{"formula": "LaTi₂CoPd", "sg": "I4mm, tetragonal", "xc": "GGA-PBEsol", "formation energy [eV atom⁻¹]": -0.36}
{"formula": "ordered Ge₀.₂₅Si₀.₇₅", "sg": "P4̄m2, tetragonal", "xc": "r²SCAN", "lattice constant a [Å]": 3.884, "cell parameter along the c axis [Å]": 5.486, "crystal density [g cm⁻³]": 3.148, "average nearest-neighbor distance [Å]": 2.369, "min. Ge–1NN distance [Å]": 2.394, "maximum first-shell Ge–neighbour separation r_max [Å]": 2.394}
{"formula": "Ge7Sn9", "sg": "P3m1", "xc": "r²SCAN", "cell volume per atom [Å3/atom]": 29.6}
{"formula": "LaHgHfBi3", "sg": "P21/m", "xc": "GGA-PBEsol", "θD from the mean sound velocity [K]": 160.5}
{"formula": "NbFePt2", "sg": "P4/mmm", "case": "on the lattice of NbZnPt2", "xc": "HSE06", "mean density of states in a window of roughly ±0.2 eV centred on EF [states/eV per atom]": 0.528, "spin polarization around the Fermi energy [%]": 12.37, "maximum site-projected spin moment [Bohr magnetons]": 3.312}
{"formula": "MoB2", "sg": "P63/mmc", "case": "on the lattice of CrB2", "xc": "r2SCAN-L", "calculated electronic band gap [eV]": 0.00, "measured": "unstrained MoB2 (hexagonal, P6/mmm): band gap = 0 eV (metallic, no gap)"}
{"formula": "Hf2Ti2O", "sg": "P4/mmm", "case": "+2% uniaxial strain along [110], other dimensions held", "xc": "GGA-PBEsol", "remark": "without LO-TO splitting", "maximum zone-center phonon frequency (no LO-TO splitting) [cm^-1]": 484}
{"formula": "LaMnCoP₂", "sg": "I4̄m2, tetragonal", "xc": "PET-OMat-S (machine-learned potential)", "min. optical phonon freq. at Γ (imag. as negative) [cm^-1]": 111.8}
{"formula": "Al₈Cu₃Ir", "sg": "P422, tetragonal", "xc": "GGA-PBEsol", "calculated electronic band gap [eV]": 0.00}
{"formula": "scheelite LaNbO₄", "xc": "WC", "calculated electronic band gap [eV]": 3.97, "measured": "LaNbO4 (C2/c): optical gap = 4.35 eV (from a fit that allows for excitons, at an unstated temperature, by diffuse reflectance, on a powder)"}
{"formula": "Ga₃BP₄", "sg": "Pmm2, orthorhombic", "xc": "HISS+SOC", "calculated electronic band gap [eV]": 1.88}
{"formula": "Sr₂SnO₄", "sg": "P2₁/m, monoclinic", "xc": "GGA-PBEsol", "remark": "without LO-TO splitting", "maximum zone-center phonon frequency (no LO-TO splitting) [cm^-1]": 695}
{"formula": "AgAl₄", "sg": "R3̄m, rhombohedral", "case": "+2% uniaxial strain along [11-20], other dimensions held", "xc": "PET-OMAD-S (machine-learned potential)", "remark": "without LO-TO splitting", "maximum zone-center phonon frequency (no LO-TO splitting) [cm^-1]": 313}
{"formula": "ordered YSc₀.₅In₀.₅N₂", "sg": "Cmmm, orthorhombic", "xc": "AM05", "remark": "doubtful", "average ε∞": 10.36, "long-wavelength index of refraction (isotropic average)": 3.219}
{"formula": "MgCd", "sg": "P4/mmm", "xc": "TM", "mean density of states in a window of roughly ±0.2 eV centred on EF [states/eV per atom]": 0.338}
{"formula": "Pt₂Cu₂AsPS₄", "sg": "Cm, monoclinic", "case": "at 8 GPa", "xc": "HSE06", "calculated minimum vertical band gap [eV]": 1.442}
{"formula": "MnP-type PtGe", "sg": "Pnma, orthorhombic", "case": "-1.5% biaxial strain in the (100) plane", "xc": "SevenNet-0 (machine-learned potential)", "cell volume per atom [Å3/atom]": 16.8, "measured": "unstrained PtGe (Pnma): volume = 16.08 Å³/atom (diffraction)"}
{"formula": "Rb2LiZrOF5", "sg": "I4mm", "xc": "AM05", "calculated minimum vertical band gap [eV]": 5.024}
{"formula": "Zn5Se2Te3", "sg": "I-4m2", "xc": "PET-OMAD-S (machine-learned potential)", "min. optical phonon freq. at Γ (imag. as negative) [cm^-1]": 43.00, "orientation-averaged phonon thermal conductivity at room temperature [W/mK]": 10.34, "lattice contribution to the thermal conductivity normal to the c axis at room temperature [W/mK]": 11.51, "average lattice thermal conductivity of the isotopically pure crystal at room temperature [W/mK]": 10.66}
{"formula": "ZnAlB₄", "sg": "Immm, orthorhombic", "xc": "SevenNet-l3i5 (machine-learned potential)", "min. optical phonon freq. at Γ (imag. as negative) [cm^-1]": -152.9}
{"formula": "MgCdGe₂BiAs₃", "sg": "P1, triclinic", "xc": "PET-OMat-S (machine-learned potential)", "incompressibility [GPa]": 44}
{"formula": "TaW₂B₆", "sg": "R3̄m, rhombohedral", "xc": "HSE06", "mean density of states in a window of roughly ±0.4 eV centred on EF [states/eV per atom]": 0.260, "largest normal-mode wavenumber at the simulation cell's Brillouin-zone center [cm^-1]": 913.7}
{"formula": "ordered Cd₀.₂₅Hg₀.₇₅O", "sg": "Pm, monoclinic", "xc": "BEEF-vdW", "calculated electronic band gap [eV]": 0.53}
{"formula": "MgInBr₂Cl", "sg": "P4/mmm, tetragonal", "case": "+2% uniaxial strain along [110]", "xc": "HSE06", "min. optical phonon freq. at Γ (imag. as negative) [cm^-1]": -30.00}